DFT results

compound, space group, case, theory, remark, result, experiment
YNbO4, F-43m, -, AM05, -, average electronic part of the relative permittivity 2.343; zero-frequency electronic refractive index (directional average) 1.531; birefringence Δn (ne − no) 0.000, -
Ga2SnSiSe2, R3m, -, rVV10, -, C44 11.10 GPa; ν (Hill average) 0.283, -
monoclinic SrAs2, #11, -, MACE-MPA-0 (machine-learned potential), -, E_form -0.75 eV per atom, -
orthorhombic RbAlS2, #40, -, DFT-HSE06, -, cell parameter a 5.817 angstrom; b-axis length 12.44 angstrom; c 7.187 angstrom; crystal density 2.255 g/cm³; mean nearest-neighbour (NN) spacing 2.528 angstrom; mean Rb–neighbor distance (12 nearest neighbors) 3.830 angstrom, -
tetragonal AgCd2InS4, #121, "-4.5% equibiaxial strain in (001), other strain components zero", DFT-PBEsol, -, "E_strain 44.96 meV atom⁻¹; average in-plane normal stress (+ tensile, − compressive) -7.294 GPa", -
orthorhombic Ti4Bi2Sb5As, #38, (010) plane strained biaxially by -1.2%, r²SCAN+D3(BJ)-ATM, -, atomic volume 21.1 A^3/atom, -
monoclinic scandium orthoniobate, #12, -, HISS, -, theoretical lowest direct bandgap 6.262 eV; orientationally averaged effective hole mass (harmonic average) 5.266 m₀, "ScNbO4 (P2/c): optical gap 4.8 eV (from a fit with excitons, not a Tauc plot, at room temperature, by diffuse reflectance, on a powder)"
tetragonal Hf3Se2, #139, -, r²SCAN+rVV10, without LO-TO splitting, highest Γ-point phonon frequency 198 cm⁻¹, -
hexagonal SrCuAg, #187, -, mBEEF, doubtful, mean carrier speed at the Fermi energy 7.043 10⁵ m/s, -
Zr2AuAg, I4/mmm, on the lattice of Zr2AuZn, SCAN+rVV10, -, electronic DOS in a window of about ±0.2 eV centered on the Fermi energy 0.927 states/eV per atom; mean carrier speed at the Fermi energy 5.356 10⁵ m/s, -
triclinic Rb3Cr3Se2S4, #1, -, MACE-MPA-0 (machine-learned potential), -, GH 27.83 GPa; Hill-averaged Young's modulus 70.67 GPa; highest Γ-point phonon frequency of the simulation cell 294.0 cm⁻¹; mixing energy relative to RbCrSe2 and RbCrS2 in the R3m structure 9.076 meV atom⁻¹; ν (Hill average) 0.270; aggregate compressional wave velocity VP 4.596 km/s, -
tetragonal PdPtAgZn, #139, -, DFT-r2SCAN, -, crystal density 13.08 g/cm³; mean nearest-neighbour (NN) spacing 2.659 angstrom; cell parameter a 4.121 angstrom; c 14.20 angstrom; average distance from the Zn site to its 12 nearest neighbors 2.705 angstrom, -